Compound, Space group, System, Theory, Remark, Calculated energy band gap [eV], experimental value
ytterbium orthoniobate (YbNbO₄), "I4₁/amd, #141", -, DD-r2SCANH, 4f levels left out, 6.76, "YbNbO4 (C2/c): optical gap = 4.9 eV (from a fit with excitons, not a Tauc plot, at room temperature, by diffuse reflectance, on a powder)"
TaNb6WC4, P3m1, -1% biaxial strain in the (0001) plane, HSE06, -, 0.00, -